Simulation summary

Bi2TeO6 (Ccce)
functional: r²SCAN+D3(BJ)-ATM
energy of formation: -1.20 eV/atom

AlInN4Sc2 (#166), +0.75% (0001) biaxial strain
functional: PET-OMAD-S (machine-learned potential)
energy relative to the unstrained cell: 1.720 meV/atom
mean in-plane stress, positive in tension: 3.356 GPa

AlInO3 (#36)
functional: r²SCAN+D3(BJ)
lattice constant a: 3.204 Å
lattice constant b: 14.84 Å
lattice constant c: 5.082 Å
density: 5.217 g/cm³
mean distance to the nearest neighbour: 1.841 Å
mean distance from Al to its 4 nearest neighbours: 1.787 Å

Cl6W (#148), under 4 GPa
functional: HSE06+D3
volume: 22.1 Å³/atom
experimental value: Cl6W (R-3) at ambient pressure: volume 25.50 Å³/atom (diffraction)

Ge2NbSc2Ti (#115)
functional: LAK
density of states within about 0.2 eV of the Fermi level: 0.688 states/eV per atom

AlH6Ti (#148), lattice parameters set to CrAlH6 values
functional: DFT (LDA)
density of states within about 0.2 eV of the Fermi level: 0.449 states/eV per atom
spin polarisation near the Fermi level: 71.93 %
largest spin moment on one atom: 0.493 μB

Al4CaO8Sr (#216)
functional: DFT (PBEsol)
static permittivity: 10.4

chalcopyrite As2CdGe
functional: DFT (PBEsol)
volume: 25.0 Å³/atom

OPtTi2Zr (#140)
functional: WC
density of states within about 0.2 eV of the Fermi level: 0.773 states/eV per atom

AgCsF5 (#12)
functional: MS1
density of states within about 0.2 eV of the Fermi level: 0.074 states/eV per atom

AgAs2Ga3Se2 (#115), lattice parameters set to AgAl3As2Se2 values
functional: MS0
calculated smallest direct gap: 0.291 eV

rutile O2V (#136), under 5 GPa
functional: DFT (PBEsol)
density of states within about 0.2 eV of the Fermi level: 0.497 states/eV per atom
spin polarisation near the Fermi level: 76.18 %
largest spin moment on one atom: 0.842 μB

Au2Ga2LaSr (#164)
functional: DFT (PBEsol)
mean distance from the La site to its 12 nearest neighbours: 3.212 Å

LaZr2Ga2 (I4/mmm)
functional: LAK
density of states within about 0.2 eV of the Fermi level: 1.203 states/eV per atom

Ag2MgPd3 (#164)
functional: rSCAN
density of states within about 0.2 eV of the Fermi level: 0.194 states/eV per atom

Ag3InAl2Se6 (I-4)
functional: DFT (r2SCAN)
energy of formation: -0.67 eV/atom

Hg2Mg2SSeTe2 (#35)
functional: DFT (r2SCAN)
remark: without LO-TO splitting
top optical phonon: 324 cm-1

La2S2Te (P-3m1)
functional: r²SCAN+D3(BJ)+SOC
volume: 30.0 Å³/atom

Fe5S4 (#87)
functional: PET-OMat-S (machine-learned potential)
remark: without LO-TO splitting
top optical phonon: 403 cm-1

Pb3P4 (P-43m)
functional: DFT (PBEsol)
volume: 25.7 Å³/atom

PtMgIn (F-43m)
functional: r²SCAN+SOC
calculated band gap: 0.00 eV

HfN6VZr4 (#156)
functional: PET-OMat-S (machine-learned potential)
remark: not the ground state
shear modulus (Hill average): 129.1 GPa
Young's modulus (Hill average): 328.1 GPa
elastic constant C11: 393.4 GPa
elastic constant C12: 143.8 GPa
elastic constant C13: 172.6 GPa
elastic constant C33: 380.4 GPa

InGaAlVAs4 (Pm), +1.6% uniaxial strain along [100]
functional: DFT (PBEsol)
lowest optical phonon at the zone centre (negative if imaginary): 39.10 cm⁻¹

Ge4PtS2Se3 (#160)
functional: HSEsol
volume: 19.2 Å³/atom